Computed values

crystal  space group  method  bulk modulus [GPa]  experiment
Ba4Sn3O10  Cmce  DFT (r2SCAN)  89  -
Zn3Zr2Li  P4332, no. 212  DFT (r2SCAN)  92  -
Pt (platinum)  -  DFT (r2SCAN)  272  bulk modulus 274.1 GPa (single crystal, 300 K, inelastic X-ray scattering)
Sr6Ge2V3O16  I4/mmm, no. 139  DFT (r2SCAN)  175  -